Calculated properties

Within HSE06, BaTe (Pm-3m) (at 6 GPa) is found to have a calculated direct band gap of 1.497 eV.
When unstrained SiO2 (P42/mnm) is measured, the optical gap is 8.75 eV (single crystal, 290 K, optical absorption threshold). Within r2SCANh, low cristobalite (silicon dioxide) (biaxially strained by +2% in the (100) plane, cell otherwise fixed) is found to have a calculated direct band gap of 7.051 eV.